According to HSE, SrAu2O4 (I41/a) (on the lattice of BaAu2O4) has a calculated E_g (direct) of 3.069 eV.
At the HSE level, Ga5AlP6 (P31m) shows a calculated E_g (direct) of 2.310 eV.
At the OFR2 level, α-rhombohedral B (under biaxial strain of -1.2% in the (0001) plane) shows a calculated E_g (direct) of 1.582 eV. When B (amorphous) is measured, the smallest direct gap is 2.08 eV (298 K, onset of direct absorption, tentative assignment, 0.37 um film, optical absorption).
At the r²SCAN level, RbMgSbCl6 (P312, no. 149) shows a calculated E_g (direct) of 3.863 eV.
According to TASK, rock-salt PbSe (Fm-3m) has a calculated E_g (direct) of 1.355 eV. Measurements on it find a smallest direct gap of 0.29 eV (rocksalt, 300 K).
At the RS-DDH level, Ag3PO4 (R3c, no. 161) shows a calculated E_g (direct) of 2.827 eV.
According to r²SCAN, RbLiMgTe2 (I-4m2) has a calculated E_g (direct) of 3.060 eV.
According to HSE, Mg2SiGeBi4 (I-4, no. 82) (lattice parameters set to Mg2SiGeSb4 values) has a calculated E_g (direct) of 0.286 eV.
At the mTASK level, K2Li4BiSb (Pmm2, no. 25) shows a calculated E_g (direct) of 3.220 eV.
According to HSE, Ga3AlSbAs3 (P3m1, no. 156) has a calculated E_g (direct) of 0.271 eV, a G_VRH of 41.89 GPa, a modulus of elasticity (Hill average) of 103.9 GPa, an elastic modulus C11 of 127.3 GPa, an elastic modulus C12 of 41.55 GPa and an elastic modulus C13 of 28.34 GPa.
According to r²SCAN, InAl3N4 (P3m1, no. 156) (uniaxial strain ε = +3% along [0001]) has a calculated E_g (direct) of 1.504 eV.
According to GGA-PBEsol, YCd2SbO6 (R3) (on the lattice of YCd2AsO6) has a calculated E_g (direct) of 2.299 eV.
At the HSE level, Zn3S2Te (I-4m2, no. 119) (-1.5% strain along [001], no Poisson relaxation) shows a calculated E_g (direct) of 2.277 eV.
According to RS-DDH, CsRbCa2As2 (P4mm, no. 99) (lattice parameters set to CsRbCa2P2 values) has a calculated E_g (direct) of 2.685 eV.
At the r²SCAN level, KTaO2 (P6_3/mmc, no. 194) shows a calculated E_g (direct) of 1.534 eV.
At the HSE level, Sc2GeTe4 (C2/m, no. 12) shows a calculated E_g (direct) of 1.168 eV.
At the N12-SX level, Sc2FeRuIn2 (Amm2, no. 38) (uniaxial strain ε = +1.2% along [100]) shows a calculated E_g (direct) of 0.919 eV.
According to GW (G0W0 from HSE06), BaSrScNbO6 (Cm, no. 8) (under biaxial strain of -0.5% in the (001) plane) has a calculated E_g (direct) of 4.984 eV.
According to TASK, orthorhombic tridymite (SiO2) (C2221) has a calculated E_g (direct) of 8.712 eV. Experimentally, SiO2 (P42/mnm) has an optical gap of 8.75 eV (single crystal, 290 K, optical absorption threshold).
According to revPBE0, Ba2ZrTiO6 (Fm-3m, no. 225) has a calculated E_g (direct) of 4.673 eV.
According to MS1, Na2GeBr4 (Cmmm, no. 65) (lattice parameters set to Na2SnBr4 values) has a calculated E_g (direct) of 3.295 eV.
At the HSE06+D3(BJ) level, Ag2ThBr6 (P-31m, no. 162) shows a calculated E_g (direct) of 4.390 eV, a G_VRH of 7.79 GPa, a modulus of elasticity (Hill average) of 20.60 GPa, an elastic modulus C11 of 33.18 GPa, an elastic modulus C12 of 15.14 GPa and an elastic modulus C13 of 12.06 GPa.
According to PBE0, IrPS (P2_13, no. 198) has a calculated E_g (direct) of 4.206 eV.
At the DD-r²SCANH+SOC level, Ca3Ga3Ge2SbO14 (P321, no. 150) (lattice parameters set to Sr3Ga3Ge2SbO14 values) shows a calculated E_g (direct) of 6.505 eV.
At the r²SCAN level, In2Al2PAs3 (R3m, no. 160) (sheared by +1.12% between the [1-100] and [11-20] axes) shows a calculated E_g (direct) of 1.167 eV.
According to HISS, Hf2N2S (P6_3/mmc, no. 194) has a calculated E_g (direct) of 3.422 eV.
At the DD-RSH-CAM level, CsKNa2Te2 (P4mm, no. 99) (under biaxial strain of +2.4% in the (110) plane) shows a calculated E_g (direct) of 3.436 eV.
At the r²SCAN level, Cd7Se6Te (R3m) shows a calculated E_g (direct) of 0.418 eV.
According to r²SCAN, InAl3Ga2N6 (Cm) (-1.5% biaxial strain in the (001) plane) has a calculated E_g (direct) of 3.035 eV.
At the HSE level, AgGa2SbTe2 (I-4m2) shows a calculated E_g (direct) of 0.425 eV.
According to HSE12s, CuPS (Pnma) (remark: doubtful) has a calculated E_g (direct) of 0.789 eV.
According to HSE, Zn2TiSnO6 (R3, no. 146) (lattice parameters set to Zn2HfSnO6 values) has a calculated E_g (direct) of 4.296 eV.